Computed values

| formula | symmetry | functional | volume [Å³ per atom] | experimental value |
|---|---|---|---|---|
| InCu3 | #139 | PBEsol | 13.6 | - |
| Pd4SeS3 | P-1 | r²SCAN | 18.0 | - |
| Sn4In6Pd5AgCu8 | #6 | PET-OMAD-S (machine-learned potential) | 18.5 | - |
| Fe2AlB2 | Cmmm | SevenNet-l3i5 (machine-learned potential) | 9.2 | volume 9.28 Å³/atom (diffraction) |
| ZnRuSrP | #129 | r²SCAN+D3(BJ)-ATM | 21.8 | - |
| AuMgO2 | #65 | MS0 | 11.9 | - |
| MnSeTe | P3m1 | LDA | 20.4 | - |
| BaIr2As2 | I4/mmm | PBEsol | 20.8 | - |
| Ni4Pt4PdCo4 | #87 | PET-OMat-S (machine-learned potential) | 12.8 | - |
| Sn2NiPd | #164 | MACE-MPA-0 (machine-learned potential) | 19.2 | - |
| MoV5 | #12 | r²SCAN | 13.6 | - |
| ordered CaIn0.5Ga0.5N | #99 | PBEsol | 16.7 | - |
| SnPb2Br6 | #12 | r²SCAN+rVV10 | 34.7 | - |
| Cs2As3 | #69 | AM05 | 40.7 | - |
| Pb4Mg3Se7 | #12 | PBEsol | 25.1 | - |
| Ba8S7O | #164 | HSE06 | 30.8 | - |